DFT results

Calculations on PZT 50/50 in R3m with RPBE (remark: doubtful: it includes the strain energy of another functional's geometry) yield a formation energy of -2.19 eV per atom. With PET-MAD-S 1.6 (machine-learned potential), we obtain for AgCuPdSn in F-43m a formation energy of -0.08 eV per atom. Calculations on AgCu5Gd in R-3m with PBE+U yield a formation energy of -0.15 eV per atom. Calculations on IrNi6PtSi8 in Pm with PBEsol yield a formation energy of -0.62 eV per atom. With r2SCAN, we obtain for zinc-blende SiGe in F-43m a formation energy of 0.02 eV per atom. With SevenNet-l3i5+D3(BJ) (machine-learned potential), we obtain for bixbyite In2O3 in Ia-3 a formation energy of -1.66 eV per atom. In experiments on In2O3 (Ia-3), the formation enthalpy is -925.8 kJ/mol (298 K, Kubaschewski thermochemical tables). Calculations on F6Hg2Sn in P-31m with PBE yield a formation energy of -1.67 eV per atom. With MACE-MPA-0 (machine-learned potential), we obtain for Cd5SeTe4 in I4/mmm a formation energy of -0.34 eV per atom.